Simulation summary

compound	space group	expt.	theory	longitudinal speed of sound in a polycrystal [km/s]	transverse speed of sound in a polycrystal [km/s]	elastic Debye temperature [K]
YRhTe	F-43m, cubic	-	PET-OMAD-S (machine-learned potential)	4.623	2.417	285.9
AuInSn	F-43m, cubic	-	PET-OMAD-S (machine-learned potential)	2.782	0.850	100.0
InAl5As6	C222, orthorhombic	-	DFT-r2SCAN	5.620	3.204	369.2
CsRbPb2I6	Pmn21, orthorhombic	-	DFT-r2SCAN	2.052	1.111	103.5
TiGa3N4	Pm-3m, cubic	-	DFT-r2SCAN	7.617	4.216	656.1
Zr2MoAu	Fm-3m, cubic	-	MACE-MPA-0 (machine-learned potential)	4.770	2.246	282.5
CaAgGa2Si	Imm2, orthorhombic	-	DFT-PBEsol	4.694	2.584	322.0
ordered Mo0.5W0.5Pt4	P4/m, tetragonal	-	DFT-PBEsol	4.813	2.496	337.4
gamma-CuBr	-	longitudinal speed of sound = 3.33 km/s (single crystal, low temperature, resonant Brillouin scattering), Debye temperature = 163 K (from elastic constants, from the elastic constants measured by Hanson et al.)	DFT-PBEsol	3.598	1.501	180.9
ZnCdSn2O6	R3	-	DFT-PBEsol	6.175	3.207	468.3
Nb6PtGa	Pm-3, cubic	-	PET-OMat-S (machine-learned potential)	5.026	2.487	319.7
Y4AsBiSb2	Cmmm, orthorhombic	-	DFT-PBEsol	4.263	2.434	266.1
Co3NiTe8	R-3, rhombohedral	-	DFT-PBEsol	4.654	2.701	327.9
SrAu2PdGe	Imm2	-	DFT-PBEsol	3.408	1.511	185.9
La2Ru2SiGe	Imma, orthorhombic	-	DFT-HSE06	4.182	2.446	288.9
ScTiZr6Cu4	I4mm, tetragonal	-	DFT-PBEsol	5.123	2.677	339.4